First-principles data

Q: What does DFT (LDA) give for CSi₇ in P3m1?
A: The density of states within about 0.2 eV of the Fermi level is 0.101 states/eV per atom.

Task: estimate the revTPSS result for diniobium carbide (Nb₂C) in P3̄m1.
Answer: density of states within about 0.2 eV of the Fermi level 0.443 states/eV per atom

Q: What does PBE+D3 give for AsTe in Fm3̄m (remark: doubtful)?
A: The density of states within about 0.2 eV of the Fermi level is 0.556 states/eV per atom and the mean Fermi velocity is 14.56 10⁵ m/s.

Q: What does DFT-PBE give for PtSi in P213 (on the lattice of CoSi) (remark: doubtful)?
A: The density of states within about 0.2 eV of the Fermi level is 0.233 states/eV per atom.

Q: What does LAK give for NbTa₅N₃ in Cm (biaxial ε∥ = +2%, (001) plane)?
A: The density of states within about 0.2 eV of the Fermi level is 0.330 states/eV per atom.

Q: What does DFT-PBEsol give for Hf2VTiN4 in Cmmm?
A: The density of states within about 0.2 eV of the Fermi level is 0.406 states/eV per atom, the spin polarisation near the Fermi level is -4.15 % and the largest spin moment on one atom is 1.141 μB.

Q: What does LDA+SOC give for ordered PtSi₀.₂₅Ge₀.₇₅ in Pm (biaxial ε∥ = +3%, (100) plane)?
A: The density of states within about 0.2 eV of the Fermi level is 0.343 states/eV per atom.

Task: estimate the DFT (LDA) result for AuAlNI in R3m (remark: doubtful: it relaxed to a cell whose proportions differ from the given one's by over 8%).
Answer: density of states within about 0.2 eV of the Fermi level 0.408 states/eV per atom and mean Fermi velocity 5.568 10⁵ m/s

Task: estimate the rev-vdW-DF2 result for hafnium ditelluride (HfTe₂) in P3̄m1 (biaxial ε∥ = -1%, (0001) plane).
Answer: density of states within about 0.2 eV of the Fermi level 0.247 states/eV per atom, mean Fermi velocity 4.601 10⁵ m/s, energy relative to the unstrained cell 1.858 meV/atom and mean in-plane stress, positive in tension -0.922 GPa

Q: What does DFT-r2SCAN give for TaSiC₂ in P6₃mc?
A: The density of states within about 0.2 eV of the Fermi level is 0.362 states/eV per atom.

Task: estimate the optB88-vdW result for delta-yttrium dihydride in Fm3̄m.
Answer: density of states within about 0.2 eV of the Fermi level 0.226 states/eV per atom, mean Fermi velocity 6.370 10⁵ m/s, shear modulus (Hill average) 55.43 GPa, Young's modulus (Hill average) 138.4 GPa, elastic constant C11 141.5 GPa and elastic constant C12 66.71 GPa
In the lab, it shows a shear modulus of 56.6 GPa (polycrystal, resonant ultrasound spectroscopy) and a Young's modulus of 139 GPa (polycrystal, resonant ultrasound spectroscopy).

Q: What does DFT-PBE give for Sn₂AuNi₅ in Amm2?
A: The density of states within about 0.2 eV of the Fermi level is 0.669 states/eV per atom.

Q: What does DFT-PBEsol give for LiSb₂ in Cmcm (biaxial ε∥ = +1.5%, (100) plane)?
A: The density of states within about 0.2 eV of the Fermi level is 0.332 states/eV per atom.

Task: estimate the WC result for NbVO₄ in P4̄m2 (at the lattice parameters of LuNbO₄).
Answer: density of states within about 0.2 eV of the Fermi level 0.346 states/eV per atom, spin polarisation near the Fermi level 87.09 % and largest spin moment on one atom 1.730 μB

Task: estimate the DFT-r2SCAN result for PbMg₅ in R32 (at the lattice parameters of Mg₅Au).
Answer: density of states within about 0.2 eV of the Fermi level 0.381 states/eV per atom

Q: What does DFT (LDA) give for titanium arsenide (TiAs) in P6₃/mmc (-1.5% [11̄00] uniaxial strain, lateral dimensions fixed)?
A: The density of states within about 0.2 eV of the Fermi level is 0.394 states/eV per atom, the energy relative to the unstrained cell is 2.469 meV/atom and the uniaxial stress, positive in tension is -3.311 GPa.

Q: What does r²SCAN+rVV10 give for Ru2PtNi in P-6m2?
A: The density of states within about 0.2 eV of the Fermi level is 1.173 states/eV per atom.

Q: What does rVV10 give for Co₄YCeSi₄ in C2/m (biaxial ε∥ = -1%, (001) plane) (remark: doubtful)?
A: The density of states within about 0.2 eV of the Fermi level is 0.797 states/eV per atom.

Q: What does DFT-PBEsol give for chromium(II) sulfide (CrS) in P6₃/mmc?
A: The density of states within about 0.2 eV of the Fermi level is 0.730 states/eV per atom, the mean Fermi velocity is 2.815 10⁵ m/s and the largest spin moment on one atom is 2.323 μB.
In the lab, CrS (C2/c) shows an ordered moment of 3.4 μB (for Cr, 77 K).

Task: estimate the DFT-PBEsol result for Au₇Nb in Im3̄m (at the lattice parameters of FeAu₇).
Answer: density of states within about 0.2 eV of the Fermi level 1.350 states/eV per atom

Q: What does DFT-PBE give for a sheet of TiOCl (on the lattice of VOCl)?
A: The density of states within about 0.2 eV of the Fermi level is 0.460 states/eV per atom.

Task: estimate the DFT-PBEsol result for MoZrN₂ in R3̄m.
Answer: density of states within about 0.2 eV of the Fermi level 0.525 states/eV per atom and mean Fermi velocity 4.951 10⁵ m/s

Task: estimate the r²SCAN+rVV10 result for MoPBr in P-6m2 (at 3 GPa).
Answer: density of states within about 0.2 eV of the Fermi level 0.815 states/eV per atom

Q: What does RPBE give for V₂Al₃As₃ in R32 (FM state)?
A: The density of states within about 0.2 eV of the Fermi level is 0.568 states/eV per atom, the spin polarisation near the Fermi level is -21.32 % and the largest spin moment on one atom is 1.727 μB.